Calculated properties

compound & space group & system & theory & remark & result & experimental value \\
\hline
HfTa2Ge2Si4 & C222 & (001) surface, 6.7 Å film & optB86b-vdW & - & density of states within about 0.2 eV of the Fermi energy 0.872 states/eV per atom & - \\
matlockite (PbFCl) & - & (100) face, film 10.0 angstroms in thickness & DFT (LDA) & - & theoretical direct band gap 3.442 eV & bulk PbFCl (P4/nmm): band gap 5.2 eV (single crystal, reflection spectroscopy) \\
InAl2Sb3 & P3m1 & (11-20) surface, 4.4 Å film & DFT (PBE) & - & ionization potential (IP) 4.99 eV & - \\
Mg3F2Br4 & I4/mmm & (100) surface, 11.6 Å film & DFT (PBEsol) & - & E_surf 0.17 J/m2 & - \\
TiZrHfN₃ (010) & Imm2, orthorhombic & film 6.7 angstroms in thickness & DFT (PBE) & - & work function 2.18 eV & - \\
PbSn4 & I-4m2 & - & PET-MAD-S 1.6 (machine-learned potential) & - & ΔHf 0.05 eV/atom & - \\
Ge3SeS5 & C2 & - & optB88-vdW & doubtful & harmonic average of the effective mass of holes over crystal directions 2.301 m_0 & - \\
Ti₆CN₅ & P-1, triclinic & neutral carbon self-interstitial (Cᵢ), 24-atom supercell, elemental reference states & r²SCAN+D3(BJ)-ATM & doubtful: it includes the strain energy of another functional's geometry & defect formation energy 5.99 eV & - \\
Sr2CaTa3O9 & P4/mmm & - & DFT (PBEsol) & - & lattice constant a 4.005 Å; c-axis lattice parameter 12.06 Å & - \\
cubic zinc sulfide (110) & - & film 7.6 angstroms in thickness & HSE06@PBE & - & ionization potential (IP) 6.89 eV & ionisation energy 7.5 eV ((110) face, photoemission) \\
PdTaNbS6 & Cm & sheet, 1 layer & PET-OMat-S (machine-learned potential) & doubtful: it includes the strain energy of another functional's geometry & ΔHf -0.83 eV/atom & - \\
ordered Hf₀.₅Zr₀.₅O₂ & Pc, monoclinic & - & DFT (PBEsol) & - & volume per atom 11.5 Å³ per atom & - \\